Computed values

crystal & space group & system & functional & remark & result & experiment \\
\hline
CoNiSn$_4$ & R$\bar{3}$m & - & LDA & - & D$_{calc}$ 8.698 g cm⁻³; mean nearest-neighbour distance 2.623 Å; lattice constant a 4.305 Å; c 21.14 Å; average first-shell bond length around the Sn site 2.806 Å & - \\
Mg$_2$SiO$_4$ & P$\bar{3}$m1 & uniaxial [0001] strain of -1% & rigid-ion Morse (force field) & - & volume per atom 10.7 Å^3/atom & unstrained Mg2SiO4 (Pnma): volume = 10.34 Å³/atom (diffraction) \\
IrPt$_2$CuAl$_2$ & P$\bar{4}$m2 & - & MACE-MPA-0 (machine-learned potential) & - & lowest q = 0 optical phonon frequency ν$_{opt}$ (minus sign if imaginary) -83.05 cm-1 & - \\
SrPbBr$_4$ & P4/nmm & - & r2SCAN+D3(BJ) & doubtful & hole conductivity effective mass (directional harmonic mean) 1.668 mₑ & - \\
HfZrV2W2 & Pmma & - & LDA & - & electronic density of states near the Fermi level (within about 0.4 eV) 0.994 states/eV per atom & - \\
ordered PtAs$_{1.75}$Sb$_{0.25}$ & R3 & - & GGA-PBE & - & theoretical E$_g$ 0.00 eV & - \\
ScLuY$_2$O$_6$ & I$\bar{4}$2m & - & r²SCAN & - & conduction-band effective mass 0.89 mₑ & - \\
FeCoPtNi & Pmmm & - & PET-OMat-S (machine-learned potential) & - & volume per atom 12.4 Å^3/atom & - \\
NbSe$_2$ & - & 2D sheet, isotropic in-plane strain of -0.75% & GGA-PBE & - & lowest q = 0 optical phonon frequency ν$_{opt}$ (minus sign if imaginary) 125.8 cm-1 & - \\
Cd$_2$BiCl & R$\bar{3}$m & - & GGA-PBE & - & electronic density of states near the Fermi level (within about 0.2 eV) 0.327 states/eV per atom; average v$_F$ 6.872 10⁵ m/s & - \\
ordered WS$_{1.25}$Se$_{0.75}$ & P3m1 & - & PBE+D3(BJ) & - & hole conductivity effective mass (directional harmonic mean) 0.838 mₑ & - \\
zincblende BP & F$\bar{4}$3m & (001)-plane biaxial strain: +2.4%, cell clamped out of plane & GGA-PBE & - & lowest q = 0 optical phonon frequency ν$_{opt}$ (minus sign if imaginary) 760.0 cm-1; mean electronic dielectric constant ε$_∞$ 9.237 & unstrained BP (zinc-blende, F-43m): electronic permittivity = 8.2 \\
Ba2SnTiO6 & P4/mmm & -3% biaxial strain in the (001) plane & PET-MAD-S 1.6 (machine-learned potential) & - & volume per atom 12.9 Å^3/atom & - \\
Sr$_3$Hf$_2$SnO$_9$ & P$\bar{3}$m1 & (0001) in-plane biaxial strain of +0.8% & GGA-PBEsol & doubtful & hole conductivity effective mass (directional harmonic mean) 1.171 mₑ & - \\
GeSi5 & Imm2 & at 6 GPa & Tersoff (force field) & - & volume per atom 19.3 Å^3/atom & - \\
BiGa2AlN4 & Pm & - & GGA-PBE & without LO-TO splitting & highest phonon wavenumber at q = 0 (without LO–TO splitting) 665 cm-1 & - \\
hexagonal Mn5Si3 & P63/mcm & - & GGA-PBE & - & volume per atom 12.3 Å^3/atom & volume = 12.44 Å³/atom (diffraction) \\
ordered Mg$_{0.8}$Zn$_{0.2}$O & R$\bar{3}$m & - & GGA-PBE & - & hole conductivity effective mass (directional harmonic mean) 1.257 mₑ & - \\
ordered Ga$_{0.75}$Al$_{0.25}$As & Amm2 & applied [100]–[010] shear of +4.5% & HSE06 & - & theoretical direct band gap 1.224 eV & Ga0.75Al0.25As (alloy, F-43m): band gap = 1.81 eV (film, 300 K, direct, reflectivity) \\
Mg$_3$ScAg$_4$ & Im$\bar{3}$m & - & GGA-PBE & - & heat of formation -0.22 eV atom⁻¹ & - \\
InGaAlSb$_3$ & Imm2 & - & GGA-PBE & - & theoretical E$_g$ 0.00 eV & - \\
ScBiSb$_2$Se$_2$Te$_4$ & - & 2D sheet, +3% uniaxial strain along the shortest lattice vector, other dimensions fixed & GGA-PBE & - & conduction-band effective mass 0.18 mₑ & - \\
MoAg & Cmmm & -2.4% uniaxial strain along [100] & GGA-PBEsol & - & electronic density of states near the Fermi level (within about 0.2 eV) 0.648 states/eV per atom; average v$_F$ 5.891 10⁵ m/s; strain energy 0.807 meV/atom; longitudinal stress in uniaxial tension (+) or compression (−) -0.887 GPa & - \\
In$_4$B$_3$P$_7$ & Cm & - & PET-OMat-S+D3(BJ) (machine-learned potential) & - & lowest q = 0 optical phonon frequency ν$_{opt}$ (minus sign if imaginary) 39.96 cm-1 & - \\